Simulation summary

crystal & space group & system & functional & result & lab value \\
\hline
HgF2 & Fm-3m & start: r²SCAN & G0W0 from r²SCAN & least direct gap by G0W0 from r2SCAN 3.72 eV; excess of the least direct gap over the band gap by G0W0 from r2SCAN 0.08 eV & - \\
OsYI & P$\bar{3}$m1 & - & a learned potential, which relaxed it where DFT didn't & volume, as a learned potential alone relaxes it 28.88 Å³ per atom; formation energy, as a learned potential alone relaxes it -0.853 eV per atom; energy above rivals, as a learned potential alone relaxes it 62 meV per atom & - \\
NbAu$_3$Se$_4$ & P$\bar{4}$3m & - & r2SCAN & formation energy -0.38 eV/atom & - \\
Sr$_3$TeO$_6$ & R$\bar{3}$ & - & r2SCAN & volume 15.0 Å³/atom & Sr3TeO6 (P-1): volume = 14.36 Å³/atom (296 K, diffraction) \\
BPS4 & I222 & - & r²SCAN+D4 & net magnetic moment 0.00 μB/atom & - \\
wurtzite-stannite Cu2CdGeS4 & Pmn21 & - & r2SCAN & density 4.62 g/cm³; energy above competing phases -4 meV/atom; cohesive energy 3.59 eV/atom & density = 4.6067 g/cm³ (orthorhombic, X-ray density) \\
PtGeS & P213 & - & r²SCAN+rVV10 & formation energy -0.67 eV/atom & - \\
CdI & P-3m1 & - & r2SCAN & density-of-states mass of the electrons 0.23 mₑ; electron mass in the lightest direction 0.20 mₑ; electron mass in the heaviest direction 0.26 mₑ; electrons' distance to the next band at their edge 2.03 eV; density-of-states mass of the holes 1.96 mₑ; hole mass in the lightest direction 0.25 mₑ & - \\
Rh$_3$YSi$_2$ & Imma & - & r²SCAN+rVV10, from the optical spectrum & plasma energy of the free electrons 2.76 eV & - \\
ReHf$_2$Li & Fm$\bar{3}$m & - & r2SCAN & density 13.06 g/cm³; energy above competing phases 10 meV/atom; states at Fermi level 0.71 per eV per atom & - \\
CrSe & P4$_2$/mmc & - & r²SCAN+rVV10 & formation energy -0.54 eV/atom & - \\
CuBeP & P4/nmm & - & r2SCAN & formation energy -0.06 eV/atom & - \\